r2SCAN + SOC predicts that electrons in BiMgO3 (P21/c) has a highest power factor normalised by the relaxation time at 300 K with a Seebeck coefficient of magnitude no less than 100 microvolts per K of 10 ×10¹⁰ W/(m K² s).

r2SCAN gives LaCoPO (P4/nmm) a theoretical band gap of 0.00 eV. Experiment gives LaCoPO (P4/nmm) a band gap of 0 eV (metallic, no gap).

r2SCAN+U gives Cr₂P₄O₁₃ (P2₁/c) (evaluated at temperature T = 300 K) a phonon thermal conductivity in the a direction inside one 100 nm grain of 2.1 W/mK, a lattice thermal conductivity along the b axis within a single 100 nm grain of 2.6 W/mK and a lattice thermal conductivity along the c axis within a single 100 nm grain of 2.2 W/mK.

r2SCAN+U gives K4Fe2O5 (P21/c) (at 300 K) a phonon thermal conductivity in the a direction inside one 100 nm grain of 1.5 W/mK, a lattice thermal conductivity along the b axis within a single 100 nm grain of 1.8 W/mK and a lattice thermal conductivity along the c axis within a single 100 nm grain of 1.6 W/mK.

r2SCAN+rVV10 gives Y₃N₂ (R3̄m) a net magnetic moment μ of 0.03 Bohr magnetons per atom.

r2SCAN+rVV10 gives Mn₂SnS₆ (C2/m) an average second-order on-site IFC of Mn atoms of 195 N/m, an average second-order on-site IFC of Sn atoms of 192 N/m and an average second-order on-site IFC of S atoms of 131 N/m.

HSE06 + SOC gives holes in Na2SnTeO6 (P21/c) a highest power factor normalised by the relaxation time at 300 K of 22 ×10¹⁰ W/(m K² s), a highest power factor normalised by the relaxation time at 600 K of 31 ×10¹⁰ W/(m K² s) and a highest power factor normalised by the relaxation time at 900 K of 31 ×10¹⁰ W/(m K² s).

r2SCAN+rVV10 gives SnGe3S4 (Pm) (at 300 K) a phonon thermal conductivity in the a direction inside one 100 nm grain of 1.7 W/mK, a lattice thermal conductivity along the b axis within a single 100 nm grain of 5.5 W/mK and a lattice thermal conductivity along the c axis within a single 100 nm grain of 0.83 W/mK.